Simulation summary

With HSE06, we obtain for Rb$_2$Ni$_3$F$_8$ in C2/m, no. 12 a calculated VBM–CBM gap of 5.9 eV. Calculations on CoAs$_2$O$_4$ in P4$_2$/m, no. 84 with HSE06 yield a calculated VBM–CBM gap of 3.8 eV. Calculations on Ag$_2$TiSnS$_4$ in Pmn2$_1$, no. 31 with HSE06 yield a calculated VBM–CBM gap of 1.9 eV. Calculations on PtPS in P2$_1$3, no. 198 with HSE06 yield a calculated VBM–CBM gap of 0.0 eV. With HSE06, we obtain for VPtGe in P2$_1$/m, no. 11 a calculated VBM–CBM gap of 0.0 eV. With HSE06, we obtain for RbCaMnCl$_6$ in C2, no. 5 a calculated VBM–CBM gap of 1.9 eV. Calculations on CaCuBi in P6$_3$/mmc, no. 194 with HSE06 yield a calculated VBM–CBM gap of 0.1 eV. With HSE06, we obtain for Sr$_2$La$_3$Co$_4$FeO$_{15}$ in R3m, no. 160 a calculated VBM–CBM gap of 0.0 eV. Calculations on ScPO4 in Cmcm with HSE06 yield a calculated VBM–CBM gap of 5.4 eV. Measurements on ScPO4 (I41/amd) find an optical gap of 7.0 eV (single crystal, excitonic). Calculations on Mg$_3$CdSe$_4$ in P$\bar{4}$3m, no. 215 with HSE06 yield a calculated VBM–CBM gap of 3.0 eV. With HSE06, we obtain for Pb$_2$MgNpO$_8$ in Cmmm, no. 65 a calculated VBM–CBM gap of 3.0 eV. With HSE06, we obtain for BaAg$_2$GeS$_4$ in I222, no. 23 a calculated VBM–CBM gap of 1.7 eV. In experiments on BaAg2GeS4 (I-42m), the band gap is 2.02 eV (powder, UV-Vis-NIR diffuse reflectance).